DFT results

Within HSE06+D3, ordered Sb$_2$Te$_{1.5}$Se$_{1.5}$ (R3m) is found to have a calculated energy band gap of 0.22 eV. In experiments on Sb2Te1.5Se1.5 (alloy), the optical gap is 0.09 eV (optical properties).
Within r2SCAN, for the best-conducting or the mean polarisation, Na$_5$Mg$_3$SbN (P4mm) (wavelength: 800, thickness: 10) (remark: above a zero of ε1 at 2.10 eV that is too damped to count) is found to have a lowest plasmon energy (best-conducting or mean polarization) of 10.09 eV.
perrierite-type Sr$_4$Ti$_5$Si$_4$O$_{22}$ (C2/m) was studied in DFT (r2SCAN), where its average volume per atom equals 12.2 Å3/atom. As measured, Sr4Ti5Si4O22 (C2/m) has a volume of 12.09 Å³/atom (diffraction).
Within r2SCAN+U, NaV$_4$O$_9$ (Pc) is found to have a volumetric mass density of 3.67 g/cc and an energy above the lowest-energy combination of other phases of 48 meV atom⁻¹.
Within r2SCAN+rVV10, SnBi3As6 (R3m) is found to have an average volume per atom of 26.0 Å3/atom.
Cu$_3$Sn$_2$Si$_3$P$_6$ (I$\bar{4}$3m) was studied in HSEsol, where its magnetization M equals 0.00 Bohr magnetons per atom.
Within DFT (r2SCAN), Co4Be3Si (Im-3m) (spin-orbit: if heavy) is found to have an electrical resistivity of a square nanowire 8 nm wide at 300 K (r2SCAN, with any SOC correction) of 13.7 μΩ cm.
Ta3W2MoN4 (Amm2) was studied in DFT (r2SCAN), where its enthalpy of formation equals -0.80 eV atom⁻¹.